Compound	Symmetry	Case	Method	Remark	Result	expt.
NiSi2	P-3m1	-	DFT (PBE)	-	electronic density of states near the Fermi level (within about 0.2 eV) 0.299 states/eV per atom	-
Bi2Sb2Se3Te3	#160	uniaxial strain ∥ [1-100]: -1%	PBE+D3	doubtful: the gap is so narrow that the bands may be inverted	direction-averaged hole mass mh (harmonic mean) 0.210 m0	-
InGaAl3N5	#160	+2% (0001) biaxial strain	r2SCAN meta-GGA	-	direction-averaged hole mass mh (harmonic mean) 0.716 m0	-
PbCaSn2O6	#121	-	DFT (PBE)	doubtful	direction-averaged hole mass mh (harmonic mean) 1.376 m0	-
Mg3ZnO4	C2/m	-	GW (G₀W₀@PBE)	-	calculated band gap 5.46 eV	-
Pb2SbTaO6	#38	-	DFT (PBEsol)	-	heat of formation -1.74 eV/atom	-
Ba2NbZrO6	#123	-	r2SCAN meta-GGA	-	heat of formation -3.34 eV/atom	-
VNiSi4	#166	-	MACE-MPA-0 (machine-learned potential)	-	heat of formation -0.24 eV/atom	-
AgCrSeTe	#160	under an applied pressure of 2 GPa	DFT (PBEsol)	-	electronic density of states near the Fermi level (within about 0.2 eV) 0.422 states/eV per atom; average band velocity magnitude at EF 3.695 10⁵ m/s; spin polarisation in the vicinity of the Fermi level 97.03 %; highest spin magnetic moment among all atomic sites 3.068 μB	-
W2Se3Te	Pmn21	-	HSE06 hybrid DFT	-	calculated smallest direct gap 1.297 eV	-
HfTiV2O8	#44	-0.8% (001) biaxial strain	LAK	-	electronic density of states near the Fermi level (within about 0.4 eV) 0.295 states/eV per atom; spin polarisation in the vicinity of the Fermi level 99.98 %; highest spin magnetic moment among all atomic sites 1.078 μB	-
chalcopyrite silver aluminum selenide	-	under biaxial strain of +3% in the (110) plane, other dimensions fixed	HSE06@PBE	-	calculated smallest direct gap 1.937 eV	unstrained AgAlSe2 (I-42d): band gap = 2.7 eV (powder, diffuse reflectance)
TiAl3-type TaPd3	-	-	DFT (PBE)	-	electronic density of states near the Fermi level (within about 0.2 eV) 0.354 states/eV per atom; average band velocity magnitude at EF 5.358 10⁵ m/s	-
CaNbAsO6	#149	fixed PbNbAsO6 cell	HSE06@PBE	-	calculated band gap 3.95 eV	-
Na4BaCS	#187	-	r2SCAN meta-GGA	-	electronic density of states near the Fermi level (within about 0.2 eV) 0.271 states/eV per atom	-
YScSi2O7	#5	-	DFT-LDA	-	calculated smallest direct gap 4.688 eV	-
Al4TaC4	P-3m1	-	DFT (PBE)	-	crystal density 5.403 g/cm3; avg. NN distance rNN 2.022 angstrom; unit cell dimension a 3.309 angstrom; lattice parameter c 21.84 angstrom; average distance from the Ta site to its 6 nearest neighbors 2.306 angstrom	-
In3GaSe2S2	P3m1	+3% biaxial strain in the (0001) plane	PBE+D3(BJ)	-	unit cell dimension a 3.990 angstrom; lattice parameter c 15.94 angstrom; crystal density 4.806 g/cm3; avg. NN distance rNN 2.578 angstrom; smallest first-neighbour distance of gallium 2.476 angstrom; distance from gallium to the furthest atom in its first coordination sphere 2.625 angstrom	-
PtMoSe4	#10	under an applied pressure of 1 GPa	optB88-vdW	-	volume 21.9 Å³/atom	-
ZnCdSe2	#156	-	LDA+U	-	volume 24.0 Å³/atom	-
GaSbSeTe2	#44	-	PET-OMat-S (machine-learned potential)	-	volume 28.1 Å³/atom	-
ErAuAl	#216	-	MACE-MPA-0 (machine-learned potential)	-	heat of formation -0.61 eV/atom	-
Ba3AsBi	#194	-	DFT (PBE)	-	crystal density 5.222 g/cm3; avg. NN distance rNN 3.307 angstrom; unit cell dimension a 8.255 angstrom; lattice parameter c 7.499 angstrom; average distance from the As site to its 6 nearest neighbors 3.102 angstrom	-
KGdCr2O6	P4/mmm	-	PET-OMat-S (machine-learned potential)	-	Hill-averaged shear modulus GH 61.16 GPa; modulus of elasticity (Hill average) 162.2 GPa; single-crystal elastic constant C11 182.3 GPa; single-crystal elastic constant C12 150.7 GPa; single-crystal elastic constant C13 110.4 GPa; single-crystal elastic constant C33 305.1 GPa	-